First-principles data

Ca2ZnNSb in P21/m, no. 11 by r2SCAN+rVV10 → calculated direct gap E_g,dir 1.041 eV
Ni3ZnO7 in R-3, no. 148 by DD-RSH-CAM → calculated direct gap E_g,dir 3.101 eV
cubic SrTiO3 in Pm-3m, +2.4% biaxial strain in the (111) plane, other dimensions held by DD-r2SCANH → calculated direct gap E_g,dir 3.896 eV; vs experiment: unstrained SrTiO3 (cubic perovskite, Pm-3m): smallest direct gap = 3.75 eV (Γ-Γ)
Ba4Zn2PNAs2 in Pm, no. 6, -1.5% equibiaxial strain in (001) by GW (G0W0@HSE06) → calculated direct gap E_g,dir 1.266 eV
Na2LiSbS4 in I-4, no. 82, keeping the Na2LiSbSe4 lattice by HSE06 → calculated direct gap E_g,dir 3.253 eV, m_h* (harmonic average over directions) 1.389 m0
Cs2Na2HfS4 in C222, no. 21 by evGW@r2SCAN → calculated direct gap E_g,dir 5.658 eV
Ti6Ga2Se in Fm-3m, no. 225 by optB88-vdW (remark: doubtful: the gap is so narrow that the bands may be crossed or inverted) → calculated direct gap E_g,dir 0.136 eV
ordered PbMg3Se2Te1.5S0.5 in Fmm2, no. 42, -3% equibiaxial strain in (001) by PBEsol+D3(BJ) → calculated direct gap E_g,dir 1.453 eV
BaOsGeO6 in P312, no. 149, +3.6% shear, axes [1-100] and [11-20] by SCAN0 (remark: doubtful) → calculated direct gap E_g,dir 2.674 eV
BiOF in R-3m, no. 166, under 3 GPa by HSE06 → calculated direct gap E_g,dir 4.485 eV; vs experiment: BiOF (matlockite (PbFCl) type, P4/nmm) at ambient pressure: band gap = 3.6 eV
CsGeO6Cl in P312 by mBEEF → calculated direct gap E_g,dir 3.054 eV
PbZnSSe in P63mc, no. 186 by PBE0 → calculated direct gap E_g,dir 2.298 eV
Li2CaPH in Cmcm, no. 63 by evGW0@r2SCAN → calculated direct gap E_g,dir 3.091 eV
ScGaB2O6 in R-3, no. 148 by evGW0@r2SCAN → calculated direct gap E_g,dir 8.309 eV
ZrSiO4 in Pmmm, no. 47, keeping the GeSiO4 lattice by PBE0 → calculated direct gap E_g,dir 4.007 eV
Pb4CdTe5 in C2/m, no. 12 by r2SCAN → calculated direct gap E_g,dir 1.296 eV
COSe in R3m, no. 160, keeping the COS lattice by rVV10 → calculated direct gap E_g,dir 3.597 eV
SrCaLa2Ag2Se6 in Pm by r2SCAN → calculated direct gap E_g,dir 1.578 eV
tellurite (TeO2), under 6 GPa by rev-vdW-DF2 → calculated direct gap E_g,dir 2.100 eV; vs experiment: TeO2 (Pbca) at ambient pressure: optical gap = 3.7 eV (optical absorption)
Y2ZnSnO6 in C2/m, no. 12, under 2.5 GPa by PBEsol → calculated direct gap E_g,dir 2.681 eV
MoCl6 in P-31m, no. 162 by RS-DDH → calculated direct gap E_g,dir 2.460 eV
SrPbZn2O2S2 in P3m1, no. 156 by HSE06 → calculated direct gap E_g,dir 3.405 eV, median ħω of optical transitions 7.026 eV
C10H6S2 in P-1, no. 2, under 1.5 GPa by HSE06+D3 → calculated direct gap E_g,dir 3.162 eV
C10H4O2S4 in P-1, no. 2 by HSE06+D3 → calculated direct gap E_g,dir 1.991 eV, m_h* (harmonic average over directions) 3.896 m0